| crystal | space group | system | method | remark | electron affinity χ [eV] | expt. |
|---|---|---|---|---|---|---|
| AlAs<sub>2</sub>In<sub>2</sub>N (11-20) surface | P3m1 | 7.9 Å film | r²SCAN+D3(BJ)-ATM | - | 4.43 | - |
| HgSe<sub>2</sub>Zn (110) surface | I-42d | 6.3 Å film | LDA | - | 4.63 | - |
| MoSSe<sub>3</sub>W | Pm | isolated sheet, 2 layers | r²SCAN+D3(BJ) | doubtful | 4.39 | - |
| AgInSe<sub>3</sub>Zn (010) surface | Cm | 4.1 Å film | optB88-vdW | - | 4.18 | - |
| BeGeN<sub>2</sub> (100) surface | Pna2<sub>1</sub> | 12.9 Å film | r²SCAN+rVV10 | doubtful: the cell isn't fully relaxed | 3.99 | - |
| GeP | R-3m | isolated sheet, 1 layer | r²SCAN+D3(BJ) | - | 4.41 | - |
| GeSe | Imm2 | (010) surface, 15.8 Å film | r²SCAN+rVV10 | - | 4.54 | GeSe (Pnma): electron affinity 4.27 eV (ionisation energy less the band gap) |
| CdHg<sub>3</sub>Se<sub>5</sub>Zn (100) surface | Imm2 | 8.5 Å film | LDA | - | 4.74 | - |